GeNaNiSr in Cmcm, #63 / DFT (r2SCAN) / formation energy: -0.36 eV/atom
CKN2Tl in Cm, #8 / DFT (r2SCAN) / formation energy: -0.22 eV/atom
AgF6Rb2Rh in Fm-3m, #225 / r2SCAN+rVV10 / formation energy: -2.29 eV/atom
N3VZn2 in Cmc21, #36 / DFT (LDA) / formation energy: -0.65 eV/atom
Cs2LiAsO4 in Cmc21 / DFT (r2SCAN) / formation energy: -1.94 eV/atom
HfNbTe in P4/nmm, #129, spin-unpolarized / vdW-DF3-opt2 / formation energy: -0.46 eV/atom
Se4TiZr in P2/m, #10 / r2SCAN+D4 / formation energy: -1.42 eV/atom
Nb6SnAs in Pm-3 / r2SCAN+rVV10 / formation energy: -0.34 eV/atom
BiCuSrTe in P4/nmm, #129 / DFT (PBE) / formation energy: -0.64 eV/atom
NiSi3Zr in Cmmm, #65 / DFT (r2SCAN) / formation energy: -0.63 eV/atom
ClISn in Pnma, #62 / r2SCAN+rVV10 / formation energy: -0.87 eV/atom
Ge2Na2O5 in P21/c, #14 / DFT (r2SCAN) / formation energy: -1.90 eV/atom
AuI2Rb in C2/m, #12 / r2SCAN+rVV10 / formation energy: -0.82 eV/atom
AlB2 in P6/mmm, #191 / DFT (r2SCAN) / formation energy: -0.04 eV/atom; vs measured: formation enthalpy = -0.231 eV/atom (298 K)
Pt2Te3 in P-3m1, #164 / rev-vdW-DF2 / formation energy: -0.17 eV/atom
Br2CsGeI in Amm2, #38 / r2SCAN+rVV10 / formation energy: -1.13 eV/atom
Pb2MgWO6 in Pmn21 / DFT (r2SCAN) / formation energy: -2.10 eV/atom
Br2Cl3Na5 in R-3m, #166 / DFT (r2SCAN) / formation energy: -1.98 eV/atom
I2Pb in Pnma, #62 / r2SCAN+rVV10 / formation energy: -0.71 eV/atom; vs measured: I2Pb (P-3m1): formation enthalpy = -175.48 kJ/mol (298 K)
B2 ScPt in Pm-3m / DFT (r2SCAN) / formation energy: -1.30 eV/atom; vs measured: formation enthalpy = -209.6 kJ/mol, or -1.086 eV/atom
cubic NaTaO3 in Pm-3m / DFT (r2SCAN) / formation energy: -2.88 eV/atom; vs measured: NaTaO3 (orthorhombic perovskite, Pnma): formation enthalpy = -1378 kJ/mol (powder, 298 K, oxide melt solution calorimetry with thermochemical cycle)
Be4LiMg in F-43m, #216 / DFT (r2SCAN) / formation energy: 0.07 eV/atom
Ca2MgO6W in R3, #146 / DFT (r2SCAN) / formation energy: -2.99 eV/atom
KO6PaSr3 in R-3c, #167 / DFT (r2SCAN) / formation energy: -3.11 eV/atom